compound  space group  case  theory  remark  result  measured
BaZn2Ga2  P4/nmm  -  SevenNet-l3i5 (machine-learned potential)  -  average volume per atom 22.7 Å³/atom  -
InAl3O6  #146  +0.8% biaxial strain in the (0001) plane  MACE-MPA-0 (machine-learned potential)  -  average volume per atom 9.8 Å³/atom  -
LiNi3Cu3Sn  #38  -2.4% biaxial strain in the (100) plane, other dimensions held  DFT (r2SCAN)  -  mean distance to the closest neighbouring atom 2.473 Å; shortest Cu–neighbor distance in the first coordination shell 2.448 Å; largest Cu–ligand distance in the first coordination shell 2.645 Å  -
Ni7Au  P4/mmm  -3% biaxial strain in the (001) plane  SevenNet-l3i5 (machine-learned potential)  -  strain energy E_s 13.29 meV atom⁻¹; mean in-plane stress σ_∥ (positive = tensile) -6.511 GPa  -
MgLaScO4  #107  -  MACE-MPA-0 (machine-learned potential)  -  ΔH_f -3.11 eV atom⁻¹  -
SnMgO2  -  ultrathin sheet, -3% uniaxial strain along a shortest lattice vector  DFT (r2SCAN)  doubtful  EA 0.87 eV  -
InAlO3  #146  -  DFT (PBE)  -  mass density 5.827 g/cm³; mean distance to the closest neighbouring atom 1.964 Å; length of lattice vector a 5.216 Å; lattice parameter c 27.54 Å  -
NbS2Cl2  #12  -3.6% uniaxial strain along [001]  DFT (PBE)  -  harmonic average of the effective mass of holes over crystal directions 2.049 m0  -
CO2  C2/c  -  DFT (r2SCAN)  -  CBM effective mass 0.97 m0  -
Sn2Mo2S7Se  #6  -  DFT (PBE)  doubtful: it includes the strain energy of another functional's geometry  ΔH_f -0.29 eV atom⁻¹  -
VPt2Si3  #26  -  DFT (r2SCAN)  -  average volume per atom 14.3 Å³/atom  -
A15 V3As  Pm-3n  +1.5% biaxial strain in the (110) plane  DFT (PBE)  without LO-TO splitting  highest phonon wavenumber at q = 0 (without LO–TO splitting) 283 1/cm  -
HfTiO4 (hafnium titanate)  #14  +2% uniaxial strain along [100]  PET-MAD-S 1.6 (machine-learned potential)  without LO-TO splitting  highest phonon wavenumber at q = 0 (without LO–TO splitting) 790 1/cm  -
GaBP2  #160  -4.5% biaxial strain in the (0001) plane  HSEsol  -  calculated VBM–CBM gap 0.21 eV  -
KLaHf2Se6  #123  -  SevenNet-l3i5 (machine-learned potential)  -  average volume per atom 28.2 Å³/atom  -
B1 lead sulfide  -  -1.5% biaxial strain in the (001) plane  optB86b-vdW  without LO-TO splitting  highest phonon wavenumber at q = 0 (without LO–TO splitting) 99 1/cm  unstrained PbS (Fm-3m): highest zone-centre phonon 65 cm⁻¹ (at 300 K)